PBEsol gives neutral O at an interstitial site in CrMn$_2$Pt (P4/mmm, No. 123) (32-atom cell, from the pure elements) (remark: doubtful) an E$_{form}$ of -2.8 eV. PBEsol gives MgCd7Ga (Fmm2) a DOS near E$_F$ (about ±0.4 eV) of 0.344 states/eV per atom, an ω$_{max}$(Γ) of the simulation cell of 193.2 cm⁻¹ and a ΔE$_{mix}$ vs. I4/mmm MgCd$_8$ and I4/mmm MgGa$_8$ of 12.53 meV/atom. r2SCAN predicts that the (100) surface of LaRuPdSi2 (I-4m2) (8.2 Å film) has an E$_{surf}$ of 1.6 J m⁻². r2SCAN predicts that Ga on the Pb site in Pb$_2$CdS$_2$Se (I4/mmm, No. 139) (1 in 10) has a DOS near E$_F$ (about ±0.4 eV) of 0.160 states/eV per atom. WC predicts that a (110)-oriented surface of RuCo$_4$Ni (Amm2, No. 38) (5.3 Å film) has a DOS near E$_F$ (about ±0.2 eV) of 1.553 states/eV per atom, a degree of spin polarisation around E$_F$ of -37.41 % and a maximum local spin moment of 1.964 μB. PBEsol gives CdHg$_2$Zn$_2$Se$_5$ (I-4m2, No. 119) a volume per atom of 26 Å³ per atom. OFR2 gives MnPdCo3Ni3 (Pm) a DOS near E$_F$ (about ±0.4 eV) of 1.018 states/eV per atom, a degree of spin polarisation around E$_F$ of -59.30 % and a maximum local spin moment of 3.468 μB. MS1 predicts that Ti$_3$GaC (Cmmm, No. 65) has a DOS near E$_F$ (about ±0.4 eV) of 0.631 states/eV per atom. r2SCAN gives a (010)-oriented surface of Cs$_2$AgCl$_7$ (I4/mmm, No. 139) (3.8 Å film) an ionization potential (IP) of 6.6 eV. PBEsol predicts that neutral N at an interstitial site in VMoPt$_4$Si$_6$ (Pm, No. 6) (24-atom cell, from the pure elements) has an E$_{form}$ of 1.4 eV. RS-DDH gives Y2MnAsO8 (I-4m2) a calculated maximum gap around the Fermi energy of 3.901 eV, a calculated E$_{LUMO}$ − E$_{HOMO}$ of 3.901 eV and a maximum local spin moment of 1.608 μB. PBEsol predicts that RhSn$_4$ (Ccce, No. 68) has a θ$_D$ from the mean sound velocity of 231.3 K. As measured, RhSn4 (P3121) has a Debye temperature of 270 K (single crystal, calorimetric, low-temperature specific heat). PBEsol predicts that Mg$_2$Pb$_2$Se$_3$Te (P1, No. 1) (remark: doubtful: it relaxed to a cell whose proportions differ from the given one's by over 8%) has an orientationally averaged effective hole mass (harmonic average) of 0.253 m_e, a G$_H$ of 21.23 GPa, a Hill Young's modulus E$_H$ of 52.83 GPa, a Hill-averaged Poisson ratio of 0.244 and a longitudinal sound speed in the polycrystalline material of 3.074 km s⁻¹. B3LYP gives Ni on the Cu site in Cu$_2$TlAlSe$_4$ (I-42m, No. 121) (1 in 8) (remark: doubtful: the moment doesn't fit the electron count, so bands are partly filled on this k-mesh) a calculated E$_{LUMO}$ − E$_{HOMO}$ of 0.000 eV, a total magnetic moment per cell of 1.25 μB and a maximum local spin moment of 1.224 μB. HSE06 predicts that YNbO$_4$ (I4$_1$/amd, No. 141) has an effective mass of electrons of 0.97 m_e. PBEsol0 predicts that ZnAl$_2$O$_4$ spinel (Fd-3m, No. 227) has a calculated maximum gap around the Fermi energy of 6.618 eV and a calculated E$_{LUMO}$ − E$_{HOMO}$ of 6.618 eV. PET-OMat-S (machine-learned potential) predicts that Mg$_2$Au$_4$CuSn (R-3m, No. 166) has an enthalpy of formation of -0.3 eV/atom. mBEEF predicts that Al on the Si site in BaScSi (P4/nmm, No. 129) (1 in 8) (remark: doubtful: it includes the strain energy of another functional's geometry) has a substitution energy of 0.8 eV. PBEsol predicts that a neutral Al vacancy (site 1 of 3) in Hf2CoAl8 (P4/mmm) (33-atom cell, from the pure elements) has an E$_{form}$ of 1.4 eV. HISS+SOC gives TlCu$_3$Se$_2$ (C2/m, No. 12) a calculated bandgap of 1.0 eV. PBEsol predicts that SrAuBi2 (P4/nmm) has an enthalpy of formation of -0.5 eV/atom. HSE06 gives a (10-11) film of Ti3In2 (about 8 Å thick ({411} on the underlying cubic axes), with Al for the outermost In) (remark: doubtful) a work function of 4.1 eV. WC gives the (100) surface plane of K2O4PtRb (I-4m2) (15.8 Å thick film) (remark: doubtful: it includes the strain energy of another functional's geometry) an E$_{surf}$ of 0.6 J m⁻². PBEsol+D3 predicts that a (100)-oriented surface of Cs$_2$MgI$_4$ (I4/mmm, No. 139) (11.6 Å film) has an E$_{vac}$ − E$_{CBM}$ of 2.5 eV. PBEsol gives C on the N site (next to 3 Nb and 3 Ta) in TaNbVN$_3$ (P3m1, No. 156) (16.7% C) a reflectance R at λ = 589 nm of 47.92 % and a n(193 nm) of 2.395. PBEsol+DMFT predicts that neutral N at an interstitial site in Mn$_{10}$Ge$_3$Si$_3$ (P-62m, No. 189) (32-atom cell) has a largest long-lived d-shell local moment in the paramagnetic state of 2.993 μB and a largest instantaneous d-shell magnetic moment of 3.276 μB. HSE06 gives Sc$_6$TeSe (Amm2, No. 38) an enthalpy of formation of -0.8 eV/atom. r2SCAN+D3(BJ) gives a neutral O interstitial in ZrMoAl6 (P4/mmm) (32-atom cell, from the pure elements) an E$_{form}$ of -1.7 eV. r2SCAN predicts that Ti$_3$V$_2$Mo (Cmmm, No. 65) (remark: not the ground state; doubtful: the cell and its end members may not have kept one structure) has a ΔE$_{mix}$ vs. Cmmm V$_5$Mo and Cmmm Ti$_5$Mo of 98.66 meV/atom. r2SCAN predicts that P substituting for C in Ti3TaC (C2/m) (1 in 6) has a DOS near E$_F$ (about ±0.4 eV) of 0.941 states/eV per atom. LDA gives V$_3$CrMn (Cmcm, No. 63) a calculated bandgap of 0.0 eV. vdW-DF3-opt2 predicts that the (110) surface of Zr8N3O2 (C2/m) (11.0 Å film) has a DOS near E$_F$ (about ±0.2 eV) of 0.709 states/eV per atom.